Calculated properties

Compound  Symmetry  System  Theory  Result  lab value
tetragonal O6Ru2Ti  P4_2/mnm  spin-restricted  r2SCAN+U  elastic shear modulus 96.1 GPa; elastic modulus (E) 258 GPa  -
orthorhombic As2InRu  Pmn2_1  -  r2SCAN+rVV10  density ρ 7.87 g/cc; cohesive energy E_c 4.04 eV atom⁻¹; DOS at the Fermi level 0.387 per eV per atom  -
orthorhombic MgNb2O6  P2_12_12_1  spin-restricted  DFT-r2SCAN  V/N 11.1 Å³ per atom  MgNb2O6 (Pbcn): volume 11.31 Å³/atom (diffraction)
trigonal AlFe2Sn  P-3m1  -  DFT-r2SCAN  formation energy from the elements -0.11 eV atom⁻¹  -
monoclinic Cl6NiRu  C2  -  r2SCAN+U+rVV10  bulk modulus B_0 22 GPa  -
monoclinic Se3Ta2  P2_1/m  -  r2SCAN+rVV10  net spin moment 0.00 μB per atom  -
orthorhombic Cr4LuSi2  Pnnm  double counting: fixed, bands: r2scan, kelvin: 600  r2SCAN+DMFT at 600 K with a fixed double counting  smaller of the magnetic-ion shares of the valence and conduction band edge states in DMFT, taken as 0 when no gap exists or a wide band sets it 0.00 %  -
tetragonal CuFePd2  P4/mmm  -  DFT-r2SCAN  V/N 13.5 Å³ per atom  -
hexagonal Al3C6Mn4Mo3Sc2  P-62m  double counting: fixed, bands: r2scan, kelvin: 600  r2SCAN+DMFT at 600 K with a fixed double counting  smaller of the magnetic-ion shares of the valence and conduction band edge states in DMFT, taken as 0 when no gap exists or a wide band sets it 0.00 %  -
rhombohedral Hf3N3Y  R3m  -  DFT-r2SCAN  formation energy from the elements -1.68 eV atom⁻¹  -
orthorhombic GeO6Ru2  Cmmm  -  DFT-r2SCAN  net spin moment 0.00 μB per atom  -
tetragonal Ni2S4Zr  I4_1/a  -  PET-MAD, harmonic, on a structure that the potential relaxed and DFT didn't  lowest zone-center optical phonon frequency (MLIP, imaginary shown as negative) 117 cm-1; highest zone-centre mode wavenumber from an ML force field neglecting LO/TO splitting 410 cm-1; minimum phonon frequency over cell-doubling q-points with a machine-learned interatomic potential (negative values denote imaginary frequencies) 68 cm-1; largest imaginary phonon frequency from a machine-learning potential (given as negative, 0 if none) 0 cm-1; maximum phonon frequency (machine-learning potential) 410 cm-1; MLIP-predicted mean phonon wavenumber 249 cm-1  -